DFT results

hexagonal Ag5Sn (#189)
functional: DFT-HSE06
remark: without LO-TO splitting
highest-frequency Γ mode without LO–TO splitting: 152 cm⁻¹

CdHgZn2Te4 (P-42m)
functional: MACE-MPA-0+D3(BJ) (machine-learned potential)
elastic modulus C44: 21.13 GPa
maximum zone-centre vibrational frequency of the computational cell: 168.8 cm⁻¹
Poisson's ratio (Hill): 0.354
vL (polycrystal): 3.242 km s⁻¹
speed of sound (shear waves, polycrystal): 1.540 km s⁻¹
Debye temperature from elastic constants: 162.8 K

orthorhombic LuSi (#63)
functional: LAK
electronic density of states near the Fermi level (within about 0.2 eV): 0.396 states/eV per atom
average vF: 5.645 10⁵ m/s

rhombohedral In7P2As3Sb2 (#160)
functional: DFT-r2SCAN
formation energy from the elements: -0.3 eV atom⁻¹

orthorhombic Sr2MgSe3 (#71)
functional: DFT-HSE06
calculated band gap: 3.0 eV

tetragonal V2Ru3Zn (#123)
functional: DFT-PBEsol
compression modulus: 245 GPa

monoclinic BiO2 (#15)
functional: vdW-DF3-opt1
V/N: 14 A^3/atom
measured: volume = 13.98 Å³/atom (diffraction)

hexagonal BaInBO3F2 (#176)
functional: PET-MAD-S 1.6+D3(BJ) (machine-learned potential)
G_Hill: 36.45 GPa
polycrystalline Young's modulus (Hill): 94.02 GPa
elastic modulus C11: 145.9 GPa
elastic modulus C12: 83.86 GPa
elastic modulus C13: 34.09 GPa
elastic modulus C33: 103.3 GPa

tetragonal Li2Be2PSb (#99)
functional: DFT-PBEsol
remark: doubtful
direction-averaged optical dielectric constant: 10.17
lattice thermal conductivity at 300 K, averaged over x, y and z: 5.113 W/mK
c-axis phonon thermal conductivity κph at T = 300 K: 3.292 W/mK
directionally averaged lattice thermal conductivity at 300 K without isotope scattering: 5.132 W/mK
directionally averaged long-wavelength refractive index: 3.189

tetragonal ordered Sn0.5Si0.5S2 (#82)
functional: AM05
remark: doubtful: it includes the strain energy of another functional's geometry
formation energy from the elements: -0.5 eV atom⁻¹

AuAg4 (I4/m), at 10 GPa
functional: EAM (force field)
remark: without LO-TO splitting
highest-frequency Γ mode without LO–TO splitting: 189 cm⁻¹

trigonal Cd3Hg2ZnS6 (#156)
functional: DFT-r2SCAN
remark: without LO-TO splitting
highest-frequency Γ mode without LO–TO splitting: 322 cm⁻¹

tetragonal Sc4TiN4 (#87)
functional: DFT-PBEsol
compression modulus: 179 GPa

HfCr2SiC4 (P3m1)
functional: DFT-HSE06
lowest optical-branch frequency at the BZ center (negative for an imaginary mode): 81.85 cm⁻¹

In3Zn (Pm-3m)
functional: r²SCAN+D3(BJ)-ATM
V/N: 23 A^3/atom

hexagonal Sc4N2SbTe (#187)
functional: DFT-r2SCAN
resistivity ρ at 300 K: 83 micro-ohm cm